compound; symmetry; system; functional; remark; result; experiment
cubic RuCu2Ti; F-43m; -; HSE06; without LO-TO splitting; highest phonon wavenumber at q = 0 (without LO–TO splitting) 233 cm⁻¹; -
orthorhombic Sc2TiZn3; Cmmm; -; MACE-MPA-0 (machine-learned potential); -; "G_VRH 41.33 GPa; VRH-averaged elastic modulus E 104.0 GPa; ν_H 0.258; speed of sound (longitudinal, polycrystalline) 4.879 km/s; shear sound speed (polycrystalline) 2.785 km/s; elastic-constant Debye temperature T_D 356.0 K"; -
tetragonal PdPt5Cu2; I4/mmm; -; GGA-PBEsol; -; "shear sound speed (polycrystalline) 2.165 km/s; elastic-constant Debye temperature T_D 299.9 K"; -
hexagonal Ti2ZnN; P6_3/mmc; +2.4% [1-100] uniaxial strain, lateral dimensions fixed; r²SCAN; -; lowest ω_opt(Γ) (< 0 if imaginary) 82.16 cm⁻¹; -
orthorhombic Ni2CuAl; Fmmm; -; HISS; -; volume per atom 11 Å3/atom; -
tetragonal RbMg4P3; P4/mmm; -; GGA-PBEsol; -; ΔE_f -0.6 eV/atom; -
RhGaS; Pmn21; -2% uniaxial strain along [010]; r²SCAN; -; calculated min. direct gap 0.774 eV; -
orthorhombic CsRbAuAs; Ama2; -; PET-MAD-S 1.6 (machine-learned potential); -; volume per atom 35 Å3/atom; -
tetragonal Ta3Mg; P4/mmm; -; GAM; -; "elastic stiffness constant C13 101.1 GPa; elastic stiffness constant C33 178.3 GPa; elastic stiffness constant C44 108.0 GPa; ν_H 0.258; speed of sound (longitudinal, polycrystalline) 4.436 km/s; shear sound speed (polycrystalline) 2.533 km/s"; -
orthorhombic GeC3; Imm2; -; LDA; doubtful: it includes the strain energy of another functional's geometry; mixing energy relative to Ge and C in the P63/mmc structure 649.7 meV/atom; -
kotulskite (PdTe); P63/mmc; -2.25% uniaxial strain along [0001]; v2-sregTM; -; calculated energy band gap 0.0 eV; unstrained PdTe (NiAs type, P63/mmc): band gap 0 eV (a metal, no gap)
tetragonal Nb2Ag; P4/nmm; -; HSE06; -; calculated energy band gap 0.0 eV; -
tetragonal W2IrPt; I4/mmm; -; r²SCAN; -; calculated energy band gap 0.0 eV; -
orthorhombic HfSiGe2O8; Cmmm; lattice fixed to that of HfTiGe2O8; AM05; -; calculated energy band gap 1.5 eV; -
triclinic Ca4TiN4; P-1; -; PET-OMat-S (machine-learned potential); -; volume per atom 16 Å3/atom; volume 15.77 Å³/atom (diffraction)
tetragonal CaSn2S3; I4/mmm; -; GGA-PBEsol; -; "lowest ω_opt(Γ) (< 0 if imaginary) 52.46 cm⁻¹; reflectance (589 nm) 46.59 %; RI at 589 nm 4.055; optical constant k at λ = 589 nm 2.195; RI at 193 nm 1.198; optical constant k at λ = 193 nm 1.942"; -
tetragonal AgCu2AlS4; I-42m; -; PET-OMat-S (machine-learned potential); -; lowest ω_opt(Γ) (< 0 if imaginary) 62.94 cm⁻¹; -
SrCa2Ga2As4; C2/m; -; HISS; -; calculated min. direct gap 1.038 eV; -
monoclinic ordered PdSeI0.5Br1.5; Pm; -; rev-vdW-DF2; doubtful: the gap is so narrow that the bands may be crossed or inverted; calculated min. direct gap 0.639 eV; -
orthorhombic NaMg3ZnPAs2; Pmm2; -; HSE06; -; calculated min. direct gap 1.681 eV; -
tetragonal YTi2Rh3; P4/mmm; lattice fixed to that of YHf2Rh3; r²SCAN; -; calculated energy band gap 0.0 eV; -
tetragonal AgCuZnSiTe4; I-4; -; rSCAN; -; calculated min. direct gap 0.415 eV; -
NaZnIrH6; F-43m; -; r²SCAN; -; ΔE_f -0.2 eV/atom; -
tetragonal Hf3TiCN2; I4mm; -; r²SCAN; -; electrical resistivity at 300 K 42 μΩ·cm; -
Cs2Mg2Au2Se3S; Cm; -; r²SCAN; -; average electron effective mass 0.43 m_0; -
tetragonal K4GaI5; I4; -; GGA-PBEsol; -; volume per atom 41 Å3/atom; -
monoclinic Y6Si3TeS2; C2/m; -; MACE-MPA-0 (machine-learned potential); -; K_0 72 GPa; -
monoclinic dialuminum trisulfide (Al2S3); C2/m; -; vdW-DF; without LO-TO splitting; highest phonon wavenumber at q = 0 (without LO–TO splitting) 520 cm⁻¹; -
monoclinic ordered Zn0.25Mg0.75Se0.25Te0.5S0.25; Pm; -; r²SCAN; -; "hole conductivity effective mass (directional harmonic mean) 0.612 m_0; ω_max(Γ) of the simulation cell 324.8 cm⁻¹; mixing energy relative to ZnMg3SeTe3 and ZnMg3SeS3 in the Pmm2 structure 23.47 meV/atom"; -
orthorhombic Sr3PbO4; Amm2; under biaxial strain of +4.5% in the (100) plane, other dimensions fixed; r²SCAN; -; "lowest ω_opt(Γ) (< 0 if imaginary) -129.4 cm⁻¹; ⟨ε_∞⟩ 4.571; orientationally averaged refractive index in the long-wavelength limit 2.138"; -
tetragonal Li2PbGeS4; I-42m; -; r²SCAN; -; volume per atom 21 Å3/atom; -
rhombohedral ordered MnS0.25Te0.75; R3m; -; BLYP; not the ground state; "electronic DOS in a window of about ±0.2 eV centered on the Fermi energy 0.683 states/eV per atom; DOS spin polarization near E_F -58.59 %; largest local spin magnetic moment μ_spin 4.355 μB"; -